triclinic NaSb<sub>4</sub>F<sub>13</sub> (space group P1, #1) by the learned potential PET-MAD, at its own relaxed structure and not DFT's → MLIP-relaxed volume 15.64 A^3/atom, ML-potential energy of formation for structures optimised with the same potential -2.481 eV per atom, ML-potential decomposition energy (negative if stable, all structures relaxed with the same potential) 76 meV/atom
tetragonal NaV<sub>2</sub>F<sub>7</sub> (space group I4/mmm, #139) by the learned potential PET-OMATPES, at its own relaxed structure and not DFT's → MLIP-relaxed volume 11.47 A^3/atom, ML-potential energy of formation for structures optimised with the same potential -3.132 eV per atom, ML-potential decomposition energy (negative if stable, all structures relaxed with the same potential) 97 meV/atom
rhombohedral Li<sub>4</sub>Zr<sub>5</sub>S<sub>11</sub> (space group R-3m, #166) by the learned potential PET-MAD, at its own relaxed structure and not DFT's → MLIP-relaxed volume 20.39 A^3/atom, ML-potential energy of formation for structures optimised with the same potential -1.666 eV per atom, ML-potential decomposition energy (negative if stable, all structures relaxed with the same potential) 123 meV/atom
Rb2C6I (space group P-3m1) by the learned potential PET-MAD, at its own relaxed structure and not DFT's → MLIP-relaxed volume 19.47 A^3/atom, ML-potential energy of formation for structures optimised with the same potential -0.417 eV per atom, ML-potential decomposition energy (negative if stable, all structures relaxed with the same potential) 22 meV/atom
hexagonal NiS (space group P6<sub>3</sub>/mmc, #194) by the learned potential PET-OMATPES, at its own relaxed structure and not DFT's → MLIP-relaxed volume 15.16 A^3/atom, ML-potential energy of formation for structures optimised with the same potential -0.143 eV per atom, ML-potential decomposition energy (negative if stable, all structures relaxed with the same potential) 310 meV/atom; vs measured: NiS (R3m): volume = 13.96 Å³/atom (diffraction); NiS (millerite, R3m): formation enthalpy = -82 kJ/mol (298.15 K)
tetragonal Y<sub>2</sub>ZrGe<sub>2</sub> (space group P4/mbm, #127) by the learned potential PET-MAD, at its own relaxed structure and not DFT's → MLIP-relaxed volume 23.02 A^3/atom, ML-potential energy of formation for structures optimised with the same potential -0.847 eV per atom, ML-potential decomposition energy (negative if stable, all structures relaxed with the same potential) 116 meV/atom
cubic Zr<sub>6</sub>Hg<sub>2</sub>O (space group Fm-3m, #225) by the learned potential PET-MAD, at its own relaxed structure and not DFT's → MLIP-relaxed volume 19.77 A^3/atom, ML-potential energy of formation for structures optimised with the same potential -0.735 eV per atom, ML-potential decomposition energy (negative if stable, all structures relaxed with the same potential) 81 meV/atom
orthorhombic K<sub>2</sub>ZnAc<sub>2</sub>Te<sub>5</sub> (space group Cmcm, #63) by the learned potential PET-MAD, at its own relaxed structure and not DFT's → MLIP-relaxed volume 39.20 A^3/atom, ML-potential energy of formation for structures optimised with the same potential -1.454 eV per atom, ML-potential decomposition energy (negative if stable, all structures relaxed with the same potential) 58 meV/atom
orthorhombic HfCrB<sub>4</sub> (space group Cmmm, #65) by the learned potential PET-OMATPES, at its own relaxed structure and not DFT's → MLIP-relaxed volume 8.83 A^3/atom, ML-potential energy of formation for structures optimised with the same potential -0.723 eV per atom, ML-potential decomposition energy (negative if stable, all structures relaxed with the same potential) 27 meV/atom
tetragonal Rb<sub>3</sub>Mn<sub>4</sub>F<sub>12</sub> (space group P4/mmm, #123) by the learned potential PET-OMATPES, at its own relaxed structure and not DFT's → MLIP-relaxed volume 15.00 A^3/atom, ML-potential energy of formation for structures optimised with the same potential -3.027 eV per atom, ML-potential decomposition energy (negative if stable, all structures relaxed with the same potential) 10 meV/atom
K3Zn2GaSb3 (space group P-62m) by the learned potential PET-MAD, at its own relaxed structure and not DFT's → MLIP-relaxed volume 31.71 A^3/atom, ML-potential energy of formation for structures optimised with the same potential -0.466 eV per atom, ML-potential decomposition energy (negative if stable, all structures relaxed with the same potential) 56 meV/atom
Rb3CrI3Cl2 (space group C2/c) by the learned potential PET-OMATPES, at its own relaxed structure and not DFT's → MLIP-relaxed volume 38.54 A^3/atom, ML-potential energy of formation for structures optimised with the same potential -1.571 eV per atom, ML-potential decomposition energy (negative if stable, all structures relaxed with the same potential) 131 meV/atom
monoclinic Ca<sub>3</sub>U<sub>2</sub>O<sub>9</sub> (space group C2/c, #15) by the learned potential PET-OMATPES, at its own relaxed structure and not DFT's → MLIP-relaxed volume 15.24 A^3/atom, ML-potential energy of formation for structures optimised with the same potential -3.362 eV per atom, ML-potential decomposition energy (negative if stable, all structures relaxed with the same potential) 106 meV/atom
monoclinic SrLa<sub>2</sub>CuO<sub>5</sub> (space group P2<sub>1</sub>/m, #11) by the learned potential PET-MAD, at its own relaxed structure and not DFT's → MLIP-relaxed volume 15.98 A^3/atom, ML-potential energy of formation for structures optimised with the same potential -2.797 eV per atom, ML-potential decomposition energy (negative if stable, all structures relaxed with the same potential) 121 meV/atom
rhombohedral Ca<sub>5</sub>La<sub>3</sub>As<sub>6</sub> (space group R3, #146) by the learned potential PET-MAD, at its own relaxed structure and not DFT's → MLIP-relaxed volume 26.91 A^3/atom, ML-potential energy of formation for structures optimised with the same potential -1.513 eV per atom, ML-potential decomposition energy (negative if stable, all structures relaxed with the same potential) 10 meV/atom
Li2NiSi (space group F-43m) by the learned potential PET-OMATPES, at its own relaxed structure and not DFT's → MLIP-relaxed volume 11.24 A^3/atom, ML-potential energy of formation for structures optimised with the same potential -0.360 eV per atom, ML-potential decomposition energy (negative if stable, all structures relaxed with the same potential) 31 meV/atom
tetragonal KSb<sub>4</sub>F<sub>13</sub> (space group I4, #79) by the learned potential PET-MAD, at its own relaxed structure and not DFT's → MLIP-relaxed volume 16.63 A^3/atom, ML-potential energy of formation for structures optimised with the same potential -2.504 eV per atom, ML-potential decomposition energy (negative if stable, all structures relaxed with the same potential) 77 meV/atom; vs measured: KSb4F13 (I4/m): volume = 16.42 Å³/atom (diffraction)
cubic W<sub>6</sub>Co<sub>16</sub>Be<sub>7</sub> (space group Fm-3m, #225) by the learned potential PET-OMATPES, at its own relaxed structure and not DFT's → MLIP-relaxed volume 10.39 A^3/atom, ML-potential energy of formation for structures optimised with the same potential -0.035 eV per atom, ML-potential decomposition energy (negative if stable, all structures relaxed with the same potential) 89 meV/atom
orthorhombic AgVO<sub>3</sub> (space group Fdd2, #43) by the learned potential PET-OMATPES, at its own relaxed structure and not DFT's → MLIP-relaxed volume 13.97 A^3/atom, ML-potential energy of formation for structures optimised with the same potential -1.728 eV per atom, ML-potential decomposition energy (negative if stable, all structures relaxed with the same potential) 72 meV/atom; vs measured: AgVO3 (C2/c): volume = 14.08 Å³/atom (diffraction)
monoclinic ThCSe (space group C2/m, #12) by the learned potential PET-MAD, at its own relaxed structure and not DFT's → MLIP-relaxed volume 23.73 A^3/atom, ML-potential energy of formation for structures optimised with the same potential -1.194 eV per atom, ML-potential decomposition energy (negative if stable, all structures relaxed with the same potential) 153 meV/atom
ReNi4Ir2As2 (space group Cmcm) by the learned potential PET-OMATPES, at its own relaxed structure and not DFT's → MLIP-relaxed volume 12.87 A^3/atom, ML-potential energy of formation for structures optimised with the same potential -0.045 eV per atom, ML-potential decomposition energy (negative if stable, all structures relaxed with the same potential) 209 meV/atom
triclinic K<sub>3</sub>B<sub>2</sub>F<sub>9</sub> (space group P-1, #2) by the learned potential PET-MAD, at its own relaxed structure and not DFT's → MLIP-relaxed volume 14.97 A^3/atom, ML-potential energy of formation for structures optimised with the same potential -3.169 eV per atom, ML-potential decomposition energy (negative if stable, all structures relaxed with the same potential) 58 meV/atom
monoclinic RbAs<sub>2</sub>F<sub>7</sub> (space group C2/c, #15) by the learned potential PET-MAD, at its own relaxed structure and not DFT's → MLIP-relaxed volume 16.50 A^3/atom, ML-potential energy of formation for structures optimised with the same potential -2.431 eV per atom, ML-potential decomposition energy (negative if stable, all structures relaxed with the same potential) 34 meV/atom
Mn2VO3F2 (space group C2/c) by the learned potential PET-OMATPES, at its own relaxed structure and not DFT's → MLIP-relaxed volume 11.39 A^3/atom, ML-potential energy of formation for structures optimised with the same potential -2.513 eV per atom, ML-potential decomposition energy (negative if stable, all structures relaxed with the same potential) 81 meV/atom